Formula	Space group	observed	Theory	Result
BiSiTe3	P-31m	BiSiTe3 (R-3): thermal conductivity 0.85 W/(m K) (polycrystal, 310 K, less the electrons' part)	Boltzmann equation in r2SCAN+rVV10	share of the lattice thermal conductivity that is tunnelling between modes at 300 K by the Boltzmann equation in r2SCAN 3.16 %; ratio of the best direction's lattice thermal conductivity to the worst's at 300 K by the Boltzmann equation in r2SCAN 3.15; lattice thermal conductivity in its worst direction at 300 K by the Boltzmann equation in r2SCAN 0.94 W/(m K); mean width of the phonons, as a share of their frequency, at 300 K by the Boltzmann equation in r2SCAN 1.40 %; mean lattice thermal conductivity at 300 K by the Boltzmann equation in r2SCAN 2.29 W/(m K)
TiGeO4	Cmmm	-	Boltzmann equation in r2SCAN	share of the lattice thermal conductivity that is tunnelling between modes at 300 K by the Boltzmann equation in r2SCAN 2.55 %; ratio of the best direction's lattice thermal conductivity to the worst's at 300 K by the Boltzmann equation in r2SCAN 2.14; lattice thermal conductivity in r2SCAN at 300 K in the worst direction 12.9 W/(m K); mean width of the phonons, as a share of their frequency, at 300 K by the Boltzmann equation in r2SCAN 2.35 %; mean lattice thermal conductivity at 300 K by the Boltzmann equation in r2SCAN 19.01 W/(m K)
chalcopyrite ZnSnAs2	I-42d	thermal conductivity 15 W/(m K) (chalcopyrite, 300 K)	Boltzmann equation in r2SCAN+rVV10	share of the lattice thermal conductivity that is tunnelling between modes at 300 K by the Boltzmann equation in r2SCAN 1.18 %; ratio of the best direction's lattice thermal conductivity to the worst's at 300 K by the Boltzmann equation in r2SCAN 1.06; lattice thermal conductivity in its worst direction at 300 K by the Boltzmann equation in r2SCAN 17.66 W/(m K); mean width of the phonons, as a share of their frequency, at 300 K by the Boltzmann equation in r2SCAN 1.14 %; mean lattice thermal conductivity in r2SCAN with dispersion forces at 300 K 18.0 W/(m K)
CuAu-I ordered In0.5Ga0.5As	-	In0.5Ga0.5As (alloy, F-43m): thermal conductivity 0.05 W/(cm K) (polycrystal, lattice part, minimum of the alloy series)	Boltzmann equation in r2SCAN+rVV10	share of the lattice thermal conductivity that is tunnelling between modes at 300 K by the Boltzmann equation in r2SCAN 0.25 %; ratio of the best direction's lattice thermal conductivity to the worst's at 300 K by the Boltzmann equation in r2SCAN 1.14; lattice thermal conductivity in its worst direction at 300 K by the Boltzmann equation in r2SCAN 19.13 W/(m K); mean width of the phonons, as a share of their frequency, at 300 K by the Boltzmann equation in r2SCAN 0.83 %; mean lattice thermal conductivity in r2SCAN with dispersion forces at 300 K 20.91 W/(m K)
Ba3As2P	P-62m	-	Boltzmann equation in r2SCAN	share of the lattice thermal conductivity that is tunnelling between modes at 300 K by the Boltzmann equation in r2SCAN 4.89 %; ratio of the best direction's lattice thermal conductivity to the worst's at 300 K by the Boltzmann equation in r2SCAN 1.01; lattice thermal conductivity in its worst direction at 300 K by the Boltzmann equation in r2SCAN 2.41 W/(m K); mean width of the phonons, as a share of their frequency, in r2SCAN at 300 K 2.0 %; mean lattice thermal conductivity in r2SCAN at 300 K 2.41 W/(m K)
Ba3Ta2O7	I4/mmm	-	Boltzmann equation in r2SCAN	share of the lattice thermal conductivity that is tunnelling between modes at 300 K by the Boltzmann equation in r2SCAN 2.73 %; mean width of the phonons, as a share of their frequency, in r2SCAN at 300 K 1.4 %
LaBiSe	P4/nmm	-	Boltzmann equation in r2SCAN	share of the lattice thermal conductivity that is tunnelling between modes at 300 K by the Boltzmann equation in r2SCAN 2.16 %; mean width of the phonons, as a share of their frequency, at 300 K by the Boltzmann equation in r2SCAN 1.43 %
InSe3	P1	-	Boltzmann equation in r2SCAN+rVV10	share of the lattice thermal conductivity that is tunnelling between modes at 300 K by the Boltzmann equation in r2SCAN 5.25 %; ratio of the best direction's lattice thermal conductivity to the worst's at 300 K by the Boltzmann equation in r2SCAN 4.04; lattice thermal conductivity in r2SCAN with dispersion forces at 300 K in the worst direction 0.509 W/(m K); mean width of the phonons, as a share of their frequency, in r2SCAN with dispersion forces at 300 K 2.2 %
K2AgP	Cmcm	-	Boltzmann equation in r2SCAN	share of the lattice thermal conductivity that is tunnelling between modes at 300 K by the Boltzmann equation in r2SCAN 7.46 %; ratio of the best direction's lattice thermal conductivity to the worst's at 300 K by the Boltzmann equation in r2SCAN 1.40; lattice thermal conductivity in its worst direction at 300 K by the Boltzmann equation in r2SCAN 1.46 W/(m K); mean width of the phonons, as a share of their frequency, at 300 K by the Boltzmann equation in r2SCAN 2.95 %; mean lattice thermal conductivity in r2SCAN at 300 K 1.69 W/(m K)
Ba3ZnO4	R-3c	-	Boltzmann equation in r2SCAN	share of the lattice thermal conductivity that is tunnelling between modes at 300 K by the Boltzmann equation in r2SCAN 22.30 %; ratio of the lattice thermal conductivity in r2SCAN at 300 K in the best direction to that in the worst 1.01; lattice thermal conductivity in r2SCAN at 300 K in the worst direction 1.89 W/(m K); mean width of the phonons, as a share of their frequency, in r2SCAN at 300 K 4.8 %; mean lattice thermal conductivity at 300 K by the Boltzmann equation in r2SCAN 1.90 W/(m K)
alpha-Al4SiC4	-	-	Boltzmann equation in r2SCAN	share of the lattice thermal conductivity that is tunnelling between modes at 300 K by the Boltzmann equation in r2SCAN 1.00 %; ratio of the best direction's lattice thermal conductivity to the worst's at 300 K by the Boltzmann equation in r2SCAN 1.60; lattice thermal conductivity in its worst direction at 300 K by the Boltzmann equation in r2SCAN 20.25 W/(m K); mean width of the phonons, as a share of their frequency, in r2SCAN at 300 K 0.9 %; mean lattice thermal conductivity in r2SCAN at 300 K 28.31 W/(m K)
LuTaO4	P2/c	-	Boltzmann equation in r2SCAN	share of the lattice thermal conductivity that is tunnelling between modes at 300 K by the Boltzmann equation in r2SCAN 7.14 %; ratio of the best direction's lattice thermal conductivity to the worst's at 300 K by the Boltzmann equation in r2SCAN 2.03; lattice thermal conductivity in r2SCAN at 300 K in the worst direction 2.97 W/(m K); mean width of the phonons, as a share of their frequency, at 300 K by the Boltzmann equation in r2SCAN 2.28 %; mean lattice thermal conductivity at 300 K by the Boltzmann equation in r2SCAN 4.77 W/(m K)
AgGa3As2Te2	P-4m2	-	Boltzmann equation in r2SCAN+rVV10	share of the lattice thermal conductivity that is tunnelling between modes at 300 K by the Boltzmann equation in r2SCAN 3.92 %; ratio of the best direction's lattice thermal conductivity to the worst's at 300 K by the Boltzmann equation in r2SCAN 3.31; lattice thermal conductivity in its worst direction at 300 K by the Boltzmann equation in r2SCAN 0.96 W/(m K); mean width of the phonons, as a share of their frequency, at 300 K by the Boltzmann equation in r2SCAN 2.49 %; mean lattice thermal conductivity in r2SCAN with dispersion forces at 300 K 2.43 W/(m K)
YTiO3F	C2/m	-	Boltzmann equation in r2SCAN	share of the lattice thermal conductivity that is tunnelling between modes at 300 K by the Boltzmann equation in r2SCAN 11.00 %; ratio of the best direction's lattice thermal conductivity to the worst's at 300 K by the Boltzmann equation in r2SCAN 2.49; lattice thermal conductivity in its worst direction at 300 K by the Boltzmann equation in r2SCAN 2.45 W/(m K); mean width of the phonons, as a share of their frequency, at 300 K by the Boltzmann equation in r2SCAN 3.20 %; mean lattice thermal conductivity in r2SCAN at 300 K 4.21 W/(m K)
AgO	P21/c	-	Boltzmann equation in r2SCAN	share of the lattice thermal conductivity that is tunnelling between modes at 300 K by the Boltzmann equation in r2SCAN 2.45 %; ratio of the best direction's lattice thermal conductivity to the worst's at 300 K by the Boltzmann equation in r2SCAN 1.56; lattice thermal conductivity in its worst direction at 300 K by the Boltzmann equation in r2SCAN 5.31 W/(m K); mean width of the phonons, as a share of their frequency, at 300 K by the Boltzmann equation in r2SCAN 1.40 %; mean lattice thermal conductivity at 300 K by the Boltzmann equation in r2SCAN 6.68 W/(m K); mean lattice thermal conductivity in r2SCAN at 300 K in grains of 20 nm 3.69 W/(m K)
ordered ZnSiSb0.5P1.5	C2	-	Boltzmann equation in r2SCAN	share of the lattice thermal conductivity that is tunnelling between modes at 300 K by the Boltzmann equation in r2SCAN 0.45 %; ratio of the best direction's lattice thermal conductivity to the worst's at 300 K by the Boltzmann equation in r2SCAN 1.24; lattice thermal conductivity in its worst direction at 300 K by the Boltzmann equation in r2SCAN 16.58 W/(m K); mean width of the phonons, as a share of their frequency, at 300 K by the Boltzmann equation in r2SCAN 0.88 %; mean lattice thermal conductivity at 300 K by the Boltzmann equation in r2SCAN 18.83 W/(m K)
CdGaSbTe	R3m	-	Boltzmann equation in r2SCAN+rVV10	share of the lattice thermal conductivity that is tunnelling between modes at 300 K by the Boltzmann equation in r2SCAN 1.00 %; ratio of the best direction's lattice thermal conductivity to the worst's at 300 K by the Boltzmann equation in r2SCAN 1.26; lattice thermal conductivity in its worst direction at 300 K by the Boltzmann equation in r2SCAN 5.85 W/(m K); mean width of the phonons, as a share of their frequency, at 300 K by the Boltzmann equation in r2SCAN 1.30 %; mean lattice thermal conductivity in r2SCAN with dispersion forces at 300 K 6.9 W/(m K)
ZrGeO4	I41/a	-	Boltzmann equation in r2SCAN	share of the lattice thermal conductivity that is tunnelling between modes at 300 K by the Boltzmann equation in r2SCAN 2.94 %; ratio of the best direction's lattice thermal conductivity to the worst's at 300 K by the Boltzmann equation in r2SCAN 1.59; lattice thermal conductivity in its worst direction at 300 K by the Boltzmann equation in r2SCAN 9.52 W/(m K); mean width of the phonons, as a share of their frequency, at 300 K by the Boltzmann equation in r2SCAN 1.10 %; mean lattice thermal conductivity in r2SCAN at 300 K 13.3 W/(m K)
Li2PbGeO4	I-42m	-	Boltzmann equation in r2SCAN	share of the lattice thermal conductivity that is tunnelling between modes at 300 K by the Boltzmann equation in r2SCAN 18.26 %; ratio of the best direction's lattice thermal conductivity to the worst's at 300 K by the Boltzmann equation in r2SCAN 1.42; lattice thermal conductivity in r2SCAN at 300 K in the worst direction 1.92 W/(m K); mean width of the phonons, as a share of their frequency, at 300 K by the Boltzmann equation in r2SCAN 5.63 %; mean lattice thermal conductivity at 300 K by the Boltzmann equation in r2SCAN 2.45 W/(m K)
orthorhombic InS	-	-	Boltzmann equation in r2SCAN+rVV10	share of the lattice thermal conductivity that is tunnelling between modes at 300 K by the Boltzmann equation in r2SCAN 1.69 %; ratio of the best direction's lattice thermal conductivity to the worst's at 300 K by the Boltzmann equation in r2SCAN 2.36; lattice thermal conductivity in its worst direction at 300 K by the Boltzmann equation in r2SCAN 3.57 W/(m K); mean width of the phonons, as a share of their frequency, at 300 K by the Boltzmann equation in r2SCAN 1.90 %; mean lattice thermal conductivity at 300 K by the Boltzmann equation in r2SCAN 5.94 W/(m K); mean lattice thermal conductivity in r2SCAN with dispersion forces at 300 K in grains of 20 nm 1.8 W/(m K)
Y2ScN3	P-3m1	-	Boltzmann equation in r2SCAN	share of the lattice thermal conductivity that is tunnelling between modes at 300 K by the Boltzmann equation in r2SCAN 4.04 %; ratio of the best direction's lattice thermal conductivity to the worst's at 300 K by the Boltzmann equation in r2SCAN 1.07; lattice thermal conductivity in its worst direction at 300 K by the Boltzmann equation in r2SCAN 11.26 W/(m K); mean width of the phonons, as a share of their frequency, at 300 K by the Boltzmann equation in r2SCAN 2.14 %; mean lattice thermal conductivity at 300 K by the Boltzmann equation in r2SCAN 11.81 W/(m K); mean lattice thermal conductivity in r2SCAN at 300 K in grains of 20 nm 6 W/(m K)
CaGeO3	I41/a	-	Boltzmann equation in r2SCAN	share of the lattice thermal conductivity that is tunnelling between modes at 300 K by the Boltzmann equation in r2SCAN 17.42 %; mean width of the phonons, as a share of their frequency, at 300 K by the Boltzmann equation in r2SCAN 1.42 %
ordered Zr0.5Ti1.5InN	P3m1	-	Boltzmann equation in r2SCAN	share of the lattice thermal conductivity that is tunnelling between modes at 300 K by the Boltzmann equation in r2SCAN 0.36 %; mean width of the phonons, as a share of their frequency, in r2SCAN at 300 K 0.7 %
RbNa2TaO4	I-42m	-	Boltzmann equation in r2SCAN	share of the lattice thermal conductivity that is tunnelling between modes at 300 K by the Boltzmann equation in r2SCAN 8.08 %; ratio of the lattice thermal conductivity in r2SCAN at 300 K in the best direction to that in the worst 1.47; lattice thermal conductivity in r2SCAN at 300 K in the worst direction 2.14 W/(m K); mean width of the phonons, as a share of their frequency, in r2SCAN at 300 K 3.2 %; mean lattice thermal conductivity at 300 K by the Boltzmann equation in r2SCAN 2.81 W/(m K)